First-principles data

1. trigonal AlSrGeH in #156: HSE03 calculated energy gap 0.94 eV
2. NiAs-type SnIr in #194, +1.6% (0001) biaxial strain: PET-OMat-S (machine-learned potential) elastic strain energy 6.136 meV per atom, mean in-plane stress σ∥ (positive = tensile) 2.918 GPa
3. hexagonal RuSi (ruthenium monosilicide) in #194: GGA-PBEsol minimum optical phonon frequency ω_min at the Γ point (imaginary modes negative) 158.5 cm⁻¹
4. YMgGe in P63/mmc: GGA-PBEsol Debye temperature from elastic constants 368.2 K
5. orthorhombic BaSi (barium monosilicide) in #63: r²SCAN electronic DOS in a window of about ±0.2 eV centered on the Fermi energy 0.227 states/eV per atom, directionally averaged bare plasma frequency 1.624 eV, ρ × λ (directional average) 80.17 10⁻¹⁶ Ω m²
6. rock-salt sodium bromide, +3% (111) biaxial strain: GW (G₀W₀@LDA) calculated lowest direct band-gap energy E_dir 6.350 eV; vs measured: unstrained NaBr (rock-salt, Fm-3m): band gap 7.5 eV (approximate)
7. YGaN2 in P-4m2, +1.5% biaxial strain in the (110) plane: PBEsol on HSE06 bands + spin-orbit coupling orientation-averaged electron mobility at room temperature 482.4 cm² V⁻¹ s⁻¹, directionally averaged electron mobility in the plane of the applied strain at room temperature 490.6 cm² V⁻¹ s⁻¹, cross-plane electron mobility (normal to the strained plane, 300 K) 466.0 cm² V⁻¹ s⁻¹, μh (300 K, directional average) 36.69 cm² V⁻¹ s⁻¹, mean in-plane hole mobility at room temperature (plane of strain) 43.62 cm² V⁻¹ s⁻¹, mobility of holes along the normal to the strained plane at room temperature 22.84 cm² V⁻¹ s⁻¹
8. face-centered cubic lithium: LDA (remark: doubtful: it includes the strain energy of another functional's geometry) structural energy difference ΔE relative to the bcc phase -6.01 meV per atom
9. CrB-type vanadium monoboride in #63: GGA-PBEsol electronic DOS in a window of about ±0.2 eV centered on the Fermi energy 0.291 states/eV per atom, mean Fermi velocity ⟨vF⟩ 4.043 10⁵ m/s, directionally averaged bare plasma frequency 4.173 eV, ρ × λ (directional average) 12.80 10⁻¹⁶ Ω m²
10. cubic Ti3NbC4 (titanium niobium carbide) in #221: GGA-PBEsol speed of sound (longitudinal, polycrystalline) 9.773 km s⁻¹, polycrystalline transverse sound velocity 5.917 km s⁻¹, Debye temperature from elastic constants 897.5 K
11. wurtzite zinc sulfide in #186, -0.75% (0001) biaxial strain: GGA-PBE elastic strain energy 1.025 meV per atom, mean in-plane stress σ∥ (positive = tensile) -1.095 GPa
12. tetragonal zirconium dihydride: r²SCAN intrinsic resistivity at 300 K 14.6 uOhm cm
13. Heusler TiPd2Sn in Fm-3m: r2SCAN+rVV10 calculated energy gap 0.00 eV
14. tetragonal MgZn3Se4 (magnesium zinc selenide) in #121: PET-MAD-S 1.6 (machine-learned potential) V/N 23.6 Å^3/atom
15. tetragonal Ru2GeHf in #123: r²SCAN minimum optical phonon frequency ω_min at the Γ point (imaginary modes negative) 122.5 cm⁻¹, phonon resistivity ρph perpendicular to c at room temperature 22.81 uOhm cm, c-axis ρe-ph at room temperature 116.7 uOhm cm, electron-phonon coupling parameter 0.367, mean free path le of conduction electrons at room temperature 14.21 nm
16. trigonal YScN2 (yttrium scandium nitride) in #156: LDA E_f -1.99 eV per atom
17. half-Heusler lithium zinc nitride: PET-OMAD-S (machine-learned potential) Hill-averaged Poisson ratio 0.200, speed of sound (longitudinal, polycrystalline) 7.007 km s⁻¹, polycrystalline transverse sound velocity 4.292 km s⁻¹, Debye temperature from elastic constants 665.3 K
18. RbO3Br in R3m: WC calculated energy gap 3.21 eV
19. rhombohedral SnTe (tin telluride) in #160: PET-OMAD-S (machine-learned potential) (remark: without LO-TO splitting) ω_max(Γ) 31 cm⁻¹; vs measured: SnTe (rock salt, Fm-3m): zone-centre TO phonon 3.2 meV (4 K)
20. tetragonal Al2MgGeN4 in #82: GGA-PBEsol G_VRH 101.5 GPa, Hill Young's modulus EH 256.9 GPa, stiffness matrix element C11 254.6 GPa, stiffness matrix element C12 146.6 GPa, stiffness matrix element C13 145.5 GPa
21. hexagonal Ru2Si (ruthenium silicide) in #189: GGA-PBEsol incompressibility 272 GPa
22. tetragonal Mg2ZnO3 (magnesium zinc oxide) in #139, +2.25% equibiaxial strain in (001), other strain components zero: PET-OMat-S (machine-learned potential) elastic strain energy 9.946 meV per atom, mean in-plane stress σ∥ (positive = tensile) 6.773 GPa
23. brucite-type H2CdO2: PBEsol+D3(BJ) calculated energy gap 1.57 eV; vs measured: H2CdO2 (P-3m1): band gap 4.45 eV (nanostructure, 40 nm, optical absorption)
24. beta-molybdenum monoboride: LDA V/N 10.0 Å^3/atom; vs measured: MoB (I41/amd): volume 10.23 Å³/atom (diffraction)
25. antiperovskite La3InN in Pm-3m: GGA-PBEsol E_f -0.93 eV per atom
26. cubic CaF2 (calcium fluoride) in #225, +1.5% (001) biaxial strain: LDA elastic strain energy 3.605 meV per atom, mean in-plane stress σ∥ (positive = tensile) 2.901 GPa
27. tetragonal Al2InP2As in #119: LDA calculated lowest direct band-gap energy E_dir 1.606 eV
28. Ru5Pt in R32: GGA-PBEsol stiffness matrix element C33 670.8 GPa, stiffness matrix element C44 149.8 GPa, directionally averaged bare plasma frequency 5.884 eV, ωp (basal plane) 5.468 eV, c-axis Drude plasma frequency 6.640 eV, ρ × λ (directional average) 7.456 10⁻¹⁶ Ω m²
29. antifluorite Li2Te in Fm-3m, +2.4% uniaxial strain along [111], other dimensions held: PET-MAD-S 1.6 (machine-learned potential) elastic strain energy 2.251 meV per atom, uniaxial stress (tension positive) 1.250 GPa
30. B1 potassium hydride: r2SCANh calculated energy gap 4.53 eV
31. LaCuSb2 in P4/nmm, on the lattice of LaAgSb2: GGA-PBEsol (remark: doubtful: the k-mesh, or the interpolation on it, may be too coarse) electronic DOS in a window of about ±0.2 eV centered on the Fermi energy 0.275 states/eV per atom
32. GaAs (gallium arsenide): SevenNet-0 (machine-learned potential) V/N 23.8 Å^3/atom; vs measured: volume 22.59 Å³/atom (diffraction)